DFT results

Neutral interstitial N in VWRh₆ (P6̄m2) (simulation box of 24 atoms) was studied in HSE06, where its density of states within about 0.4 eV of the Fermi level equals 0.542 states/eV per atom. S substituting for O (site 1 of 4) in Sr₂GeO₄ (P2₁/c) (1 out of 16) was studied in MACE-MPA-0 (machine-learned potential), where its substitution energy equals 2.8 eV. Within r2SCAN+rVV10, Cs substituting for Ba (site 2 of 4) in Ba5CrN5 (C2/m) (1 in 20) is found to have a net spin moment of the cell of 1 μB and a largest spin moment on one atom of 0.040 μB. MgSnSb2 (I-42d) was studied in r2SCAN, where its hole mass (harmonic mean over directions) equals 0.148 m_e. Within LDA, the (110) surface of Mo4Cr5 (I4/mmm) (12.6 Å film) (remark: doubtful: it includes the strain energy of another functional's geometry) is found to have a surface energy of 3.2 J/m². SrCd₂ (Imma) was studied in SOGGA, where its volume equals 28 Å³ per atom. As measured, it has a volume of 28.46 Å³/atom (diffraction). Within r2SCAN, a (100)-oriented surface of Ga₂Al₃O₈ (C2/m) (13.5 Å slab) is found to have a mean distance to the nearest neighbour of 1.835 Å, a distance between the film's outermost nuclei of 11.59 Å and a shortest distance between two atoms of 1.780 Å. Within PBEsol+SOC, a (110)-oriented surface of MnFe₂CoPt₂ (P4mm) (3.7 Å slab) is found to have a work function of 4.9 eV.